DFT results

| Compound | Symmetry | System | Method | Remark | Result | expt. |
|---|---|---|---|---|---|---|
| Be$_{5}$Pt intermetallic | F$\bar{4}$3m | +2.25% shear strain between [001] and [110] | rSCAN | doubtful: the gap is so narrow that the bands may be crossed or inverted | calculated direct band gap 0.844 eV | - |
| wurtsalt ZnZrN$_{2}$ | - | - | HSEsol | - | calculated direct band gap 3.881 eV | - |
| LaPbO$_{2}$Br | I4mm | -1% biaxial strain in the (001) plane | r2SCANh | - | calculated direct band gap 4.366 eV | - |
| InGa2AlAs4 | Amm2 | -2% uniaxial strain along [100] | DSH | - | calculated direct band gap 1.349 eV | - |
| Pb$_{5}$SnS$_{4}$Se$_{2}$ | P$\bar{3}$m1 | -1.2% biaxial strain in the (11-20) plane | LC-ωPBE | - | calculated direct band gap 4.209 eV; strain energy per atom 2.770 meV atom⁻¹; mean in-plane stress σ$_{∥}$ (positive = tensile) -1.412 GPa | - |
| BeZnGe2As4 | I-4 | +0.5% uniaxial strain along [110] | HSE06 | - | calculated direct band gap 1.552 eV; strain energy per atom 0.209 meV atom⁻¹; uniaxial stress (tension positive) 0.631 GPa | - |
| scheelite hafnium germanate | - | +1.2% biaxial strain in the (001) plane | HSE06 | - | calculated direct band gap 6.131 eV | - |
| cesium sodium mercury phosphide (Cs$_{2}$Na$_{2}$HgP$_{2}$) | R$\bar{3}$m | - | r²SCAN | - | calculated direct band gap 1.250 eV | - |
| ordered AlP$_{0.5}$Sb$_{0.5}$ | I$\bar{4}$2d | - | MN15 | - | calculated direct band gap 2.929 eV | - |
| lithium cadmium aluminum telluride (LiCdAlTe$_{3}$) | Cm | - | WC | - | calculated direct band gap 1.309 eV | - |
| Ca2Cu4Te3Se | Cm | at 1.5 GPa | PBEsol | - | calculated direct band gap 0.635 eV | - |
| mercury difluoride (HgF$_{2}$) | P3m1 | - | DD-r2SCANH | - | calculated direct band gap 3.779 eV | - |
| CdZn$_{2}$SeTe$_{2}$ | P2 | - | HSE06 | - | calculated direct band gap 1.167 eV | - |
| NH$_{4}$At | Imm2 | +2% biaxial strain in the (001) plane | HSE06 | - | calculated direct band gap 3.814 eV | - |
| scandium indium aluminum nitride (ScInAl$_{2}$N$_{4}$) | P2/m | +1% biaxial strain in the (001) plane | OFR2 | - | calculated direct band gap 2.052 eV | - |
| beryllium zinc oxide (BeZnO$_{2}$) | I$\bar{4}$2d | +1.5% biaxial strain in the (100) plane | DD-RSH-CAM | - | calculated direct band gap 6.194 eV | - |
| ferroelectric LiNbO3 | R3c | at 12 GPa | HSE06 | - | calculated direct band gap 5.328 eV | LiNbO3 (R3c) at ambient pressure: smallest direct gap = 4.12 eV (optical absorption) |
| ordered GaP$_{0.6}$Sb$_{0.4}$ | R3m | +1% biaxial strain in the (11-20) plane | HSE06 | - | calculated direct band gap 0.166 eV; strain energy per atom 2.424 meV atom⁻¹; mean in-plane stress σ$_{∥}$ (positive = tensile) 1.611 GPa | - |
| zirconium(IV) silicate (ZrSiO$_{4}$) | I4$_{1}$/amd | -1% biaxial strain in the (110) plane | mBJ | - | calculated direct band gap 5.799 eV | - |
| scandium zinc aluminum oxide (ScZnAlO$_{4}$) | R3m | - | DD-RSH-CAM | - | calculated direct band gap 6.643 eV | - |
| Na2ZnSnSTe3 | Cm | in the Ag2ZnSnSTe3 lattice | HSE06 | - | calculated direct band gap 1.254 eV | - |
| Cs$_{4}$Pt$_{2}$S$_{2}$TeSe | Cm | at 8 GPa | DD-PBE0 | - | calculated direct band gap 2.295 eV | - |
| wurtzite boron monophosphide | P6$_{3}$mc | +1.6% uniaxial strain along [0001], other dimensions held | HSE06 | - | calculated direct band gap 3.760 eV | BP (F-43m): smallest direct gap = 4.25 eV (film, photo- and electroreflectance) |
| InGaAl2N4 | C2/m | - | DD-RSH-CAM | - | calculated direct band gap 3.885 eV | - |